Néel temperature, by material and method

VP2O7 (C2/c)
- calculated, r2SCAN+U: 1.2 K
- experiment: 1.93 K (from the ³¹P NMR relaxation rate, on a polycrystal)

BaLa2MnS5 (I4/mcm)
- calculated, r2SCAN: 67 K
- experiment: 58.5 K (by magnetic susceptibility and specific heat, on a polycrystal)

CaFeSi2O6 (C2/c)
- calculated, r2SCAN+U: 19 K
- experiment: 34.5 K (by adiabatic calorimetry, on a synthetic sample)
- experiment: 38 K (hedenbergite, pyroxene)

Sr2Fe2OS2F2 (I4/mmm)
- calculated, r2SCAN: 123 K
- experiment: 106 K (by magnetisation measurement, on a polycrystal)

ilmenite CoTiO3
- calculated, r2SCAN+U: 36 K
- experiment: 38 K (ilmenite)

olivine-type LiCoPO4
- calculated, r2SCAN+U: 18 K
- experiment: 23 K (olivine)
- experiment: 21.6 K (by magnetometry and neutron diffraction, on a single crystal)

MnRh2O4 (Fd-3m)
- calculated, r2SCAN+U: 36 K
- experiment: 15 K

MoF3 (R-3c)
- calculated, r2SCAN+U: 42 K
- experiment: 185 K (NMR)